| Compound | Space group | System | Method | Remark | Result | observed |
|---|---|---|---|---|---|---|
| lithium bismuthate | R-3c, #167 | in the unit cell of LiNbO<sub>3</sub> | SevenNet-0 (machine-learned potential) | - | lowest q = 0 optical phonon frequency ν<sub>opt</sub> (minus sign if imaginary) -243.9 cm⁻¹ | - |
| TiS2 | - | sheet | revPBE | - | average in-plane Young's modulus of the sheet 71.36 N/m | - |
| L10 NiFe | - | under 9 GPa pressure | r²SCAN | - | V/N 10.7 A^3/atom | NiFe (P4/mmm) at ambient pressure: volume 11.49 Å³/atom (diffraction) |
| ordered Si<sub>0.5</sub>Ge<sub>0.5</sub> | Pm, #6 | +0.8% strain applied along the [010] axis | GGA-PBE | - | V/N 22.2 A^3/atom | - |
| TaNbVN<sub>3</sub> | Pm, #6 | (100) in-plane biaxial strain of +1.2% | MACE-MPA-0 (machine-learned potential) | - | V/N 10.4 A^3/atom | - |
| CoPtGeSi | Pm, #6 | - | PET-OMat-S (machine-learned potential) | - | lowest q = 0 optical phonon frequency ν<sub>opt</sub> (minus sign if imaginary) 75.58 cm⁻¹ | - |
| IrCo<sub>5</sub> | C2/m, #12 | - | GGA-PBEsol | - | minimum first-shell distance around Ir 2.519 Å; largest Ir–ligand distance in the first coordination shell 2.543 Å | - |
| NaCrTe<sub>2</sub> | R-3m, #166 | - | GGA-PBE | - | formation energy from the elements -0.50 eV per atom | - |
| ordered In<sub>0.5</sub>Ga<sub>0.5</sub>N | P3m1, #156 | in the unit cell of InAlN<sub>2</sub> | PBE0 | - | theoretical bandgap energy 2.28 eV | In0.5Ga0.5N (alloy, wurtzite, P63mc): band gap 1.75 eV (film, 295 K, optical absorption) |
| ThCr2Si2-type LaCo<sub>2</sub>P<sub>2</sub> | - | FM ordering | GGA-PBEsol | - | ρ 6.843 g/cm^3; average nearest-neighbor distance 2.377 Å | - |
| Pb2HfTiO6 | R3m | - | MACE-MPA-0 (machine-learned potential) | without LO-TO splitting | top zone-centre optical mode 766 cm⁻¹ | - |
| zinc-blende aluminium antimonide | - | (001) in-plane biaxial strain of +0.8% | GGA-PBEsol | - | E<sub>strain</sub> 0.925 meV/atom; mean biaxial stress (tension positive) 0.629 GPa | - |
| K2NiF4-type Rb<sub>2</sub>MgF<sub>4</sub> | - | - | GGA-PBEsol | - | V/N 16.1 A^3/atom | - |
| WO3 | P4/nmm | -0.5% biaxial strain in the (100) plane | r²SCAN | - | E<sub>strain</sub> 0.535 meV/atom; mean biaxial stress (tension positive) -1.240 GPa | - |
| Fe3NiB2 | Fmm2 | +1.12% shear strain between [001] and [100] | GGA-PBEsol | - | average nearest-neighbor distance 2.121 Å; minimum first-shell distance around Ni 2.133 Å; largest Ni–ligand distance in the first coordination shell 2.676 Å | - |
| WAl<sub>2</sub> | Cmmm, #65 | in the unit cell of TiAl<sub>2</sub> | GGA-PBE | - | theoretical bandgap energy 0.00 eV | - |
| ordered SnPtS<sub>3.5</sub>Se<sub>0.5</sub> | Cm, #8 | -1.5% strain applied along the [100] axis | r²SCAN+D3(BJ) | - | largest Pt–ligand distance in the first coordination shell 2.495 Å; average transverse strain 0.373 % | - |
| VC<sub>2</sub> | P6/mmm, #191 | in the unit cell of VB<sub>2</sub> | vdW-DF-cx | - | total magnetic moment per atom 0.00 Bohr magnetons per atom | - |
| DyMnC<sub>4</sub> | Pbam, #55 | - | GGA-PBE | - | formation energy from the elements 0.48 eV per atom | - |
| AlBN<sub>2</sub> | P-6m2, #187 | - | rev-vdW-DF2 | - | V/N 12.4 A^3/atom | - |
| BiSbSe<sub>3</sub> | - | sheet, both in-plane lattice constants changed by +1.2% | GGA-PBEsol | - | electron effective mass m* 0.11 m_e | - |
| Sc<sub>2</sub>Pd<sub>3</sub>Al<sub>3</sub> | P-4m2, #115 | - | r²SCAN | - | formation energy from the elements -0.69 eV per atom | - |
| NiSBr | Pmmn, #59 | - | rev-vdW-DF2 | - | V/N 19.9 A^3/atom | - |
| ZrWN | Cm, #8 | - | DFT-LDA | - | V/N 13.3 A^3/atom | - |